At the PBE+U level, Rb2Sb2Co2O7 (C2/m) shows an atomic volume of 20.0 Å3/atom.
According to RPBE, B2 rubidium iodide (biaxially strained by +2% in the (001) plane) has a calculated minimum direct band gap of 3.401 eV. Experiment gives unstrained RbI (rock salt, Fm-3m) a band gap of 6.3 eV (mostly low-temperature values).
According to PBEsol, orthorhombic AuTe2I (#51) (uniaxial [010] strain of -1.6%) has an atomic volume of 29.7 Å3/atom. Experiment gives unstrained AuTe2I (Pmma) a volume of 30.24 Å³/atom (diffraction).
At the LDA level, hexagonal ZrHfN2 (#187) ((10-10) biaxial strain, ε∥ = +2.25%, ε⊥ = 0) shows an electronic density of states near the Fermi level (within about 0.2 eV) of 0.282 states/eV per atom.
At the PBE level, baddeleyite-type TaNO (biaxially strained by -1.5% in the (001) plane) shows a direction-averaged hole mass mh (harmonic mean) of 1.282 m_0, an elastic strain energy of 8.493 meV atom⁻¹ and a mean in-plane stress (negative in compression) of -8.248 GPa.
According to revPBE, an atomically thin sheet of PbVTiS6 (in the TiVSnS6 lattice) has an electronic density of states near the Fermi level (within about 0.2 eV) of 0.351 states/eV per atom.
At the PBE+U level, FeCo3Cr2O8 (Cm) shows an a of 10.41 angstrom, a b-axis lattice constant of 5.925 angstrom, a c of 5.955 angstrom and a lattice angle β of the conventional cell of 124.3 °.
At the PBEsol level, orthorhombic Sn3Ti2O10 (#35) shows a calculated band gap of 1.69 eV.
At the LDA level, trigonal CrAsCl (#156) (remark: not the ground state) shows an electronic density of states near the Fermi level (within about 0.2 eV) of 1.438 states/eV per atom, an average Fermi velocity of 1.456 10⁵ m/s, a spin polarization near EF of 63.13 % and a max. atomic spin moment ms of 2.676 Bohr magnetons.
At the r²SCAN+rVV10 level, trigonal Mo2WTaP4 (#156) shows an electronic density of states near the Fermi level (within about 0.2 eV) of 0.771 states/eV per atom.
According to PBE, rhombohedral HfBa4O6 (#167) ((0001) biaxial strain, ε∥ = +1%, ε⊥ = 0) has a calculated band gap of 3.17 eV.
At the PBE+D3(BJ) level, rhombohedral Mo2Ta2O11 (#166) (uniaxial [11-20] strain of +2.25%) shows an average lateral strain of -1.023 %.
According to RPBE, cubic barium zirconate (biaxially strained by +1.5% in the (001) plane) has a calculated band gap of 3.06 eV. As measured, unstrained BaZrO3 (cubic perovskite, Pm-3m) has a band gap of 5.3 eV.
According to PBE, rock-salt potassium chloride has an atomic volume of 32.5 Å3/atom. As measured, KCl (Fm-3m) has a volume of 31.08 Å³/atom (298 K, diffraction).
At the PBEsol level, Co3NiSi4 (R3) (on the lattice of Co3PdSi4) shows a mean nearest-neighbor separation of 2.346 angstrom and an average Ni-site bond length (13 nearest neighbors) of 2.579 angstrom.
At the PBEsol level, AuIn2 (Fm-3m) shows a C44 of 25.75 GPa, a Poisson's ratio (Voigt–Reuss–Hill average) of 0.360, an aggregate compressional wave velocity VP of 3.172 km/s, a vt (polycrystal) of 1.484 km/s and an elastic-constant Debye temperature TD of 174.6 K. In the lab, AuIn2 (Fm-3m) shows a Debye temperature of 187 K.
According to BLYP, an atomically thin sheet of PtSnS4 (uniaxial Δa/a0 = +3% at fixed transverse dimensions, with a the shortest lattice vector) has an elastic strain energy of 7.962 meV atom⁻¹ and a uniaxial stress (tension positive) of 2.193 N/m.
At the revPBE level, ZrO2 (P42/nmc) (-3.6% biaxial strain in the (110) plane) (remark: doubtful) shows a direction-averaged hole mass mh (harmonic mean) of 1.087 m_0.
According to PBEsol, rhombohedral HfLi8O6 (#148) (9 GPa) has a ΔV/V0 of -7.254 %.
According to WC, orthorhombic Ni3PdCo2Ru2 (#25) has an electronic density of states near the Fermi level (within about 0.2 eV) of 1.555 states/eV per atom, a spin polarization near EF of -9.56 % and a max. atomic spin moment ms of 1.478 Bohr magnetons.
At the MS2 level, rhombohedral Ga2CS (#160) (uniaxial [0001] strain of +2%) shows a direction-averaged hole mass mh (harmonic mean) of 0.283 m_0, an elastic strain energy of 2.149 meV atom⁻¹ and a stress along the uniaxial loading direction (positive for tension) of 2.207 GPa.
At the PBE level, AuCuCd2Pb2 (F222) (-1.5% uniaxial strain along [001]) shows an a of 5.396 angstrom, a b-axis lattice constant of 10.18 angstrom, a c of 10.07 angstrom, a mass per unit volume of 10.81 g/cm³, a mean nearest-neighbor separation of 2.907 angstrom and a minimum distance from Pb to its nearest neighbors of 3.016 angstrom.
According to rVV10, tetragonal ZnCdO2 (#123) has an electronic density of states near the Fermi level (within about 0.2 eV) of 0.087 states/eV per atom.
At the PBE level, trigonal AgNiCo10 (#156) shows a total magnetic moment per atom of 1.45 Bohr magnetons per atom.
According to PBE, monoclinic GaAlIn2Lu2N6 (#6) has a conduction-band effective mass of 0.16 m_0.
According to PBE, tetragonal VBi2SbO8 (#82) has a direction-averaged hole mass mh (harmonic mean) of 1.296 m_0.
According to PBEsol, NiSb (Fm-3m) has an atomic volume of 17.4 Å3/atom. When NiSb (P63/mmc) is measured, the volume is 17.22 Å³/atom (diffraction).
According to PBE, monoclinic Pt3TiSi3Ge (#6) (uniaxial [010] strain of +2%) has an a of 5.552 angstrom, a b-axis lattice constant of 3.702 angstrom, a c of 6.257 angstrom, a mass per unit volume of 10.20 g/cm³, a mean nearest-neighbor separation of 2.467 angstrom and a minimum distance from Pt to its nearest neighbors of 2.417 angstrom.
According to r2SCAN, monoclinic Ge2Bi2STe4 (#8) has a conduction-band effective mass of 0.16 m_0.
At the PBEsol level, tetragonal Al5Ni2 (#139) (uniaxial [110] strain of -1.2%) shows an average lateral strain of 0.409 %.
At the PW91 level, trigonal zirconium ditelluride (#164) shows an electronic density of states near the Fermi level (within about 0.2 eV) of 0.336 states/eV per atom and an average Fermi velocity of 5.275 10⁵ m/s.
According to LDA, tetragonal PbCsCl2Br (#123) has a conduction-band effective mass of 0.22 m_0.